According to PET-MAD-S 1.6+D3(BJ) (machine-learned potential), KPN2 [Fd-3m] (remark: without LO-TO splitting) has an ω_max(Γ) of 1340 cm-1.
At the DFT-PBEsol level, Pd3CoGe2 [P3m1] shows a density of states within about 0.4 eV of the Fermi energy of 0.572 states/eV per atom, a near-EF spin polarization of -17.26 % and a highest spin moment of any atom of 0.988 Bohr magnetons.
At the DFT-r2SCAN level, In3P2As [P-4m2] (P-4m2 order with 44% unlike pairs) shows an electron effective mass m* of 0.05 m₀.
At the PET-OMat-S (machine-learned potential) level, Ti4V2C3N3 [P3m1] shows an E_form of -0.81 eV atom⁻¹.
According to DFT-PBEsol, Mo3Ti3C4 [P3m1] has a crystallographic density Dx of 6.652 g/cc, a mean nearest-neighbor separation of 2.079 Å, a lattice parameter a of 3.052 Å, a c of 14.83 Å and a mean distance between the Mo site and its first-shell neighbors of 2.162 Å.
According to DFT-HSE06, Sc4BAs2 [I4/mmm] (remark: doubtful: it includes the strain energy of another functional's geometry) has an E_form of -0.96 eV atom⁻¹.
According to PET-OMat-S (machine-learned potential), RhZrAs [P4/nmm] has a second-order elastic constant C11 of 109.8 GPa, a second-order elastic constant C12 of 148.9 GPa, a second-order elastic constant C13 of 80.05 GPa, a second-order elastic constant C33 of 175.3 GPa and a second-order elastic constant C44 of 16.53 GPa.
According to DFT-HSE06, GaAl3In6P10 [Pm] (-3% biaxial strain in the (100) plane) has a d_max from Ga to its first coordination shell of 2.451 Å and a lattice strain perpendicular to the (100) planes of 1.882 %.
At the DFT-HSE06 level, AgBaPSe4 [I-4] (on the lattice of BaAgPS4) shows an energy at which optical absorption first reaches 10 per micrometre of 2.949 eV, a reflectance at 589 nm of 18.63 %, a refractive index at 589 nm of 2.519, an Im(ñ) at 589 nm of 0.001, a refractive index at 193 nm of 2.237 and an Im(ñ) at 193 nm of 1.456.
According to DFT (LDA), Ti4PbZnN2 [P-6m2] (+0.8% biaxial strain in the (0001) plane) has a volume of 13.6 A^3/atom.
At the PET-OMat-S (machine-learned potential) level, HgCdSi2P4 [I-4] (remark: without LO-TO splitting) shows an ω_max(Γ) of 461 cm-1.
At the DFT-PBEsol level, Be3Ba3As2PH3 [R3] (+2.4% biaxial strain in the (10-10) plane) shows a volume of 18.2 A^3/atom.
At the B3LYP level, Ag2SrGeS2Se2 [P1] (-3% biaxial strain in the (010) plane, other dimensions held) shows a computed energy band gap of 1.49 eV.
According to HISS, AlZr2O [P6_3/mmc] has a computed energy band gap of 0.00 eV.
At the HSE06+D3 level, Ga2AlB3N6 [P-62m] (remark: doubtful) shows a mh* (harmonic average over directions) of 0.692 m₀.
According to r2SCAN0, monoclinic Cu2SiS3 (at 5 GPa) has a computed direct band gap of 3.733 eV. Measurements on Cu2SiS3 (Cc) at ambient pressure find a band gap of 2.56 eV (powder).
According to r2SCAN-L, FeMn4 [I4/m] has a density of states within about 0.2 eV of the Fermi energy of 1.257 states/eV per atom, a near-EF spin polarization of 54.48 % and a highest spin moment of any atom of 2.068 Bohr magnetons.
According to r2SCAN+D3(BJ), C2H4Sb4 [Cc] has a min. Sb–1NN distance of 1.724 Å and a d_max from Sb to its first coordination shell of 3.220 Å.
According to DFT-r2SCAN, U3O8 [Cmmm] (+1.5% biaxial strain in the (010) plane) has a highest spin moment of any atom of 1.056 Bohr magnetons, an E(ε) − E(0) of 7.473 meV per atom and a mean in-plane normal stress in the tension-positive convention of 5.500 GPa.
According to DFT (LDA), TaMo2S3Se3 [Cm] (remark: doubtful: it includes the strain energy of another functional's geometry) has an E_form of -0.96 eV atom⁻¹.
At the HSE06+BSE level, As3N5 [C2/c] (on the lattice of P3N5) shows a BSE refractive index at 589 nm of 2.233.
According to DFT (LDA), Ru3Mo2W [P-6m2] (remark: doubtful: it includes the strain energy of another functional's geometry) has an E_form of 0.09 eV atom⁻¹.
According to DFT-r2SCAN, Cd7Ir3 [Im-3m] (-1.5% biaxial strain in the (111) plane) has a density of states within about 0.4 eV of the Fermi energy of 0.469 states/eV per atom, an E(ε) − E(0) of 2.775 meV per atom and a mean in-plane normal stress in the tension-positive convention of -1.305 GPa.
According to optPBE-vdW, Hg2Mg3Se2Te3 [Imm2] has an electron effective mass m* of 0.10 m₀.